DFT results

[DFT (PBEsol)] intermetallic CaCuAl in I4/mmm, no. 139, neutral vacancy on the calcium sublattice (V_Ca), cell size N_atoms = 30: electronic DOS in a window of about ±0.4 eV centered on the Fermi energy = 0.440 states/eV per atom
[r2SCAN meta-GGA] intermetallic Sc4HfAl2 in R-3m, no. 166, (10-11) surface plane, film 8.2 angstroms in thickness: electronic DOS in a window of about ±0.2 eV centered on the Fermi energy = 1.382 states/eV per atom
[HSE06 hybrid DFT] zirconium manganese iridium germanide (ZrMnIrGe) in F-43m, no. 216: theoretical bandgap = 1.5 eV
[HSE06 hybrid DFT] W5RuIr4 in P4/mmm: electronic DOS in a window of about ±0.2 eV centered on the Fermi energy = 0.410 states/eV per atom
[r2SCAN meta-GGA] Pd3AuBi6Sb2 in R-3, (0001) surface, 11.9 Å film: surface energy per unit area = 0.8 J/m2
[sX-LDA] magnesium tin oxide (MgSn2O3) in Pmmn, no. 59, neutral oxygen self-interstitial (O_i), cell size N_atoms = 24: theoretical max. energy gap near EF = 1.713 eV, theoretical energy gap between occupied and unoccupied states = 1.713 eV
[r2SCAN meta-GGA] tantalum tungsten molybdenum phosphide (TaWMoP3) in P-6m2, no. 187, zirconium dopant on a tantalum site (Zr_Ta) (site 1 of 2), 1 in every 6 substituted: substitution energy = -0.7 eV
[DFT (PBEsol)] Sc2GeN in P63/mmc, (10-10) surface, 13.9 Å film (remark: doubtful: the cell's symmetry or starting geometry may have kept it from a lower structure): surface energy per unit area = 2.0 J/m2
[r2SCAN+D3(BJ)] AgNCO in P21/m, As substituting for O, 1 in 8: total magnetic moment per cell = 1 Bohr magnetons, largest atomic spin magnetic moment = 0.131 Bohr magnetons
[r2SCAN meta-GGA] intermetallic Hf2Zn3Ga in Pmm2, no. 25, tin dopant on a zinc site (Sn_Zn) (next to 2 Ga and 1 Zn), 1 in every 18 substituted: length of lattice vector a = 3.163 Å, unit cell dimension b = 4.294 Å, c-axis length = 7.404 Å, doped-site bond distance d_avg, averaged over the 3 nearest neighbours = 2.608 Å, per-atom volume change ΔV/V0 = 1.386 %
[WC] strontium magnesium copper silicide (SrMgCu2Si2) in P-3m1, no. 164: electronic DOS in a window of about ±0.4 eV centered on the Fermi energy = 0.399 states/eV per atom
[HISS+SOC] rubidium gold oxide (Rb4Au2O) in C2/m, no. 12, (010) surface plane, film 10.8 angstroms in thickness: theoretical smallest direct gap = 1.709 eV
[PET-MAD-S 1.6 (machine-learned potential)] radium strontium cadmium arsenide (RaSr2Cd6As6) in P-31m, no. 162: formation energy = -0.7 eV atom⁻¹
[HSE06 hybrid DFT] molybdenum telluride (MoTe2) in P-6m2, no. 187, atomically thin sheet, 2-layer slab: theoretical smallest direct gap = 1.452 eV, direction-averaged hole mass mh (harmonic mean) = 0.558 m0 [measured: MoTe2 (P63/mmc): smallest direct gap = 1.06 eV (roughly, as the A exciton's energy, at an unstated temperature, by spectroscopic ellipsometry, on exfoliated multilayer flakes)]
[r2SCAN+D3(BJ)] intermetallic Sc6Ag5Sn in Immm, no. 71, (001) surface plane, film 14.4 angstroms in thickness: work function Φ = 3.7 eV
[DFT (PBEsol)] silver aluminum telluride (Ag2AlTe3) in Cc, no. 9, neutral vacancy on the aluminum sublattice (V_Al), cell size N_atoms = 36: mean outward relaxation of the nearest neighbours around the defect = -0.386 Å, largest host-atom relaxation distance = 1.192 Å
[optB86b-vdW] scandium hafnium antimonide (ScHfSb) in P4/nmm, no. 129: electronic DOS in a window of about ±0.4 eV centered on the Fermi energy = 0.821 states/eV per atom
[HSE06+D3(BJ)] Ta12GeSe23 in P31m: electronic DOS in a window of about ±0.4 eV centered on the Fermi energy = 0.543 states/eV per atom
[HSE06 hybrid DFT] zinc bismuth vanadium oxide (Zn2BiVO6) in P-1, no. 2, germanium dopant on a bismuth site (Ge_Bi), 1 in every 4 substituted: length of lattice vector a = 5.780 Å, unit cell dimension b = 6.848 Å, c-axis length = 6.924 Å, doped-site bond distance d_avg, averaged over the 3 nearest neighbours = 1.808 Å, per-atom volume change ΔV/V0 = -0.597 %
[DFT (PBEsol)] Co7Ge3Si in P3m1, no. 156, antimony dopant on a germanium site (Sb_Ge) (8-fold site), Sb doping level: 16.7% (remark: doubtful): spin polarization ratio near the Fermi energy = -17.04 %, total magnetic moment per cell = 3.541 Bohr magnetons
[PET-MAD-S 1.6 (machine-learned potential)] In3Se3S in R-3m, no. 166: G_Hill = 15.08 GPa, Young's modulus (Voigt–Reuss–Hill average) = 41.45 GPa, largest normal-mode wavenumber at the simulation cell's Brillouin-zone center = 253.6 1/cm, energy relative to the composition-weighted average of In3S4 and In3Se4 in their Fd-3m forms = 6.403 meV per atom, νH = 0.374, vL (polycrystal) = 3.713 km s⁻¹
[DFT (PBEsol)] nickel molybdenum germanide (Ni2MoGe3) in Pmc2_1, no. 26, aluminum dopant on a germanium site (Al_Ge) (next to 4 Mo and 2 Ni), 1 in every 12 substituted: electronic DOS in a window of about ±0.4 eV centered on the Fermi energy = 0.336 states/eV per atom
[r2SCAN meta-GGA] Hf8Al2C3N3 in P-3m1, no. 164, neutral vacancy on the hafnium sublattice (V_Hf) (next to 3 C), cell size N_atoms = 48: mean outward relaxation of the nearest neighbours around the defect = 0.132 Å, largest host-atom relaxation distance = 0.137 Å
[DFT (PBEsol)] Fe2Si in P-3m1, Al substituting for Fe (next to 3 Fe and 5 Si), 1 in 24: substitution energy = 1.2 eV
[HSE06 hybrid DFT] yttrium gold silicide (YAu2Si2) in I4/mmm, no. 139, aluminum dopant on a silicon site (Al_Si), 1 in every 10 substituted: substitution energy = -0.3 eV
[HSE06 hybrid DFT] scheelite LuNbO4: length of lattice vector a = 5.138 Å, c-axis length = 10.85 Å, crystal density = 7.697 g/cm3, mean nearest-neighbor separation = 1.935 Å, shortest interatomic distance d_min = 1.863 Å
[DFT (PBEsol)] intermetallic VPd14Al in P4/mmm, no. 123, neutral vacancy on the palladium sublattice (v_Pd) (site 2 of 5), relative to the pure elements, supercell of 32 atoms: E_form = 1.6 eV
[mTASK] Sc4CSeS in Imma, no. 74: electronic DOS in a window of about ±0.4 eV centered on the Fermi energy = 0.433 states/eV per atom
[HSE06 hybrid DFT] ZrCo4P2 in P42/mnm, (001) surface, 8.7 Å film (remark: doubtful): work function Φ = 4.4 eV
[r2SCAN+D3(BJ)] TeI4 in P-1, no. 2: theoretical max. energy gap near EF = 1.200 eV, theoretical energy gap between occupied and unoccupied states = 1.200 eV
[HSE06 hybrid DFT] Hf4AlP in I422, Ti substituting for Hf, 1 in 16 (remark: doubtful: it includes the strain energy of another functional's geometry): substitution energy = 0.3 eV
[HSE06 hybrid DFT] Cd5Zn2Se3Te4 in R3m, no. 160: theoretical max. energy gap near EF = 1.036 eV, theoretical energy gap between occupied and unoccupied states = 1.036 eV